First-principles data

Crystal  Space group  System  Theory  Remark  Result  observed
Ni6Ge2P  P-62m, No. 189  +1% equibiaxial strain in (0001)  SevenNet-l3i5 (machine-learned potential)  -  elastic strain energy 0.489 meV/atom; mean biaxial stress (tension positive) 0.631 GPa  -
Cd3Al  P4/mmm, No. 123  -  DFT-PBE  doubtful  Fermi velocity averaged over the Fermi surface 12.44 10⁵ m/s  -
GaAl2Sb2As  Imm2, No. 44  -  DFT-PBE  -  polycrystalline shear wave velocity 2.684 km/s; θD^el 292.4 K; hole eff. mass (directional harmonic avg.) 0.103 mₑ  -
antiperovskite lithium oxide bromide  -  -  DFT-PBEsol  -  theoretical VBM–CBM gap 4.32 eV  -
Nb4CN3  Amm2, No. 38  P-6m2-ordered  MACE-MPA-0 (machine-learned potential)  -  volume per atom 11.1 Å^3/atom  -
hexagonal cadmium(II) telluride  -  -  DFT (LDA)  -  theoretical VBM–CBM gap 0.75 eV  CdTe (wurtzite, P63mc): band gap 1.53 eV (nanostructure, micro-photoluminescence)
NaTl-type LiZn  Fd-3m  -  DFT-PBEsol  -  volume per atom 13.8 Å^3/atom  volume 15.14 Å³/atom (diffraction)
PdNi2  P63/mmc, No. 194  -  DFT-PBEsol  -  unit-cell parameter a 4.129 Å; lattice parameter c 4.937 Å; mass density 10.20 g/cc; average nearest-neighbour interatomic distance 2.412 Å; shortest bond length from Pd to its first coordination sphere 2.384 Å; maximum distance from Pd to its first-shell neighbors 2.684 Å  -
Mg2Cd4Se3Te3  P3m1, No. 156  -  revPBE+D3(BJ)  -  theoretical Eg (direct) 0.617 eV  -
PtTl4  Im-3m, No. 229  at 2 GPa  DFT-PBEsol  -  bulk modulus K 60 GPa  -
ZrMoCS  P-6m2, No. 187  P-6m2-ordered, unlike-pair fraction 0%  PET-MAD-S 1.6 (machine-learned potential)  -  total energy minus that of the P-6m2 configuration in which 100% of pairs are unlike -9.901 meV/atom  -
W2SiGeO8  Pm, No. 6  -  SevenNet-l3i5+D3(BJ) (machine-learned potential)  doubtful: it relaxed to a cell whose proportions differ from the given one's by over 8%  min. optical phonon freq. at Γ (imag. as negative) 93.48 cm-1  -
Mg3ZnSi4N8  P1, No. 1  -  optB88-vdW  -  volume per atom 10.8 Å^3/atom  -
Ga6Se2Te7  C2/m, No. 12  -  r2SCAN+D3(BJ)  -  volume per atom 25.4 Å^3/atom  -
Hf3SnO8  P-43m, No. 215  -  DFT-PBEsol  -  volume per atom 10.9 Å^3/atom  -
GaTaC2  P63mc, No. 186  -  DFT-PBE  without LO-TO splitting  maximum zone-center phonon frequency (no LO-TO splitting) 823 cm-1  -
CaPbTi2O6  P4/mmm  -  DFT-HSE06  -  theoretical Eg (direct) 2.761 eV  -
CoCu  P-3m1, No. 164  -  DFT (LDA)  -  net magnetization 0.77 μ_B/atom  -
B2NAs  R3m, No. 160  constrained to the B2NP lattice  DFT-r2SCAN  -  N(E) within ~0.2 eV of EF 0.052 states/eV per atom  -
NaScBi2As2  Pmm2  -  PET-OMat-S (machine-learned potential)  without LO-TO splitting  maximum zone-center phonon frequency (no LO-TO splitting) 195 cm-1  -
InAlSb2  P-4m2  at 4 GPa  MACE-MPA-0+D3(BJ) (machine-learned potential)  -  min. optical phonon freq. at Γ (imag. as negative) 40.21 cm-1  -
molybdenum(IV) telluride (MoTe2)  -  2D sheet  MS2  -  theoretical VBM–CBM gap 0.00 eV  -
Ag2SbPS4  C2/m, No. 12  -  DFT-PBE  doubtful  N(E) within ~0.2 eV of EF 0.086 states/eV per atom  -
LaPrZn6Si4  P6/mmm, No. 191  +1.2% equibiaxial strain in (0001)  DFT-PBEsol  -  net magnetization 0.19 μ_B/atom  -